Computed values

Ag₂CdPbS₄ (#121) by r²SCAN (remark: without LO-TO splitting) => highest Γ-point phonon frequency 288 1/cm
TeAsF (#156) by HSE06+D3 (remark: without LO-TO splitting) => highest Γ-point phonon frequency 273 1/cm
ZrNbRe₂ (#123), +2.25% shear strain between [100] and [001] by r²SCAN (remark: without LO-TO splitting) => highest Γ-point phonon frequency 283 1/cm
c-indium oxide, +1.5% biaxial strain in the (111) plane by r²SCAN (remark: without LO-TO splitting) => highest Γ-point phonon frequency 618 1/cm [measured: unstrained In2O3 (cubic bixbyite, Ia-3): highest zone-centre phonon = 636.2 cm⁻¹ (single crystal, 10 K, Raman spectroscopy)]
RuCd2 (P4/mmm), on the lattice of RuIn2 by PBEsol (remark: without LO-TO splitting) => highest Γ-point phonon frequency 234 1/cm
TiIrRhSn (#119) by SevenNet-0 (machine-learned potential) (remark: without LO-TO splitting) => highest Γ-point phonon frequency 175 1/cm
Zn₂Si (#225) by vdW-DF2 (remark: without LO-TO splitting) => highest Γ-point phonon frequency 142 1/cm
LaTi₂Ir₃ (#123) by HISS (remark: without LO-TO splitting) => highest Γ-point phonon frequency 377 1/cm
chalcopyrite silver indium sulfide, +1% uniaxial strain along [100] by HSE06 (remark: without LO-TO splitting) => highest Γ-point phonon frequency 330 1/cm
HfSnO₄ (#119), +0.8% biaxial strain in the (110) plane by r²SCAN (remark: without LO-TO splitting) => highest Γ-point phonon frequency 729 1/cm
Mg3Cd3Se5Te (P3m1), -2.4% uniaxial strain along [0001], other dimensions held by PBEsol (remark: without LO-TO splitting) => highest Γ-point phonon frequency 308 1/cm
Mg₂Sc₆NO (#225) by PBEsol (remark: without LO-TO splitting) => highest Γ-point phonon frequency 441 1/cm
NiSn₂ (#140) by PBEsol (remark: without LO-TO splitting) => highest Γ-point phonon frequency 186 1/cm
CoInSi (#11), +1% biaxial strain in the (010) plane by HSE06 (remark: without LO-TO splitting) => highest Γ-point phonon frequency 404 1/cm
PbAt₂ (#186) by LDA (remark: without LO-TO splitting) => highest Γ-point phonon frequency 115 1/cm
Mg₅S₄Te (#119), +2% biaxial strain in the (001) plane by SG4 (remark: without LO-TO splitting) => highest Γ-point phonon frequency 364 1/cm
Hf₃RuCN₃ (#221), on the lattice of Hf3ZrCN3 by PBEsol (remark: without LO-TO splitting) => highest Γ-point phonon frequency 578 1/cm
vanadium(III) sulfide (#167), at 2 GPa by PBEsol (remark: without LO-TO splitting) => highest Γ-point phonon frequency 452 1/cm
magnesium oxide (#136) by PBEsol (remark: without LO-TO splitting) => highest Γ-point phonon frequency 608 1/cm [measured: MgO (rocksalt, Fm-3m): highest zone-centre phonon = 396 cm⁻¹ (single crystal, 300 K, infrared spectroscopic ellipsometry)]
BaLaZn₄ (#191) by r²SCAN (remark: without LO-TO splitting) => highest Γ-point phonon frequency 151 1/cm
AgCuGa₂O₄ (#187), -3.6% biaxial strain in the (0001) plane, other dimensions held by r²SCAN (remark: without LO-TO splitting) => highest Γ-point phonon frequency 789 1/cm
Rb₂AuI (#160) by PET-OMat-S (machine-learned potential) (remark: without LO-TO splitting) => highest Γ-point phonon frequency 84 1/cm
Cd₂C₃ (#12) by PBEsol (remark: without LO-TO splitting) => highest Γ-point phonon frequency 1717 1/cm
ZnYGaSe₂STe (#1), on the lattice of ZnInGaSe2STe by PBEsol (remark: without LO-TO splitting) => highest Γ-point phonon frequency 329 1/cm